Crystal  Symmetry  System  Method  Average volume per atom [A^3/atom]  observed
Ba6SrI14  R-3  -  r2SCAN  47.4  -
LuIn3O6  C2  NM calculation  r2SCAN  13.3  -
BaTh2O2N2  R-3m  -  r2SCAN  17.8  -
Cr2Mo2N3  P63/mmc  -  r2SCAN  10.2  -
Cr2SnTe5  P21/m  -  HSE06+D3  27.0  -
Cr2Ge3O9  C2/c  -  r2SCAN  9.5  -
In4As2Se3  P-6m2  -  r2SCAN+rVV10  28.4  -
Ag2MgHfO4  Pbcn  -  r2SCAN  13.5  -
Cu2TiO5  P63/mmc  -  r2SCAN  11.6  -
vanadia (V2O5)  C2/m  -  r2SCAN  13.1  V2O5 (Pmmn): volume 12.65 Å³/atom (diffraction)
Mg2MnNi2Ga  C2  -  r2SCAN  14.6  -
NiWSiO6  P1  -  r2SCAN+U  11.7  -